First-principles data

When paratellurite (TeO2) is calculated with HSE06 hybrid DFT, the computed smallest direct gap is 4.200 eV. In the lab, it shows a smallest direct gap of 3.79 eV (alpha-TeO2 (paratellurite), powder, diffuse reflectance spectroscopy).
We ran GGA-PBEsol on the (111) surface of CaF2 (space group Fm-3m) (18.8 Å film) and found that its computed smallest direct gap is 7.092 eV. Experimentally, bulk CaF2 (Fm-3m) has a smallest direct gap of 12.1 eV (far-UV reflectance).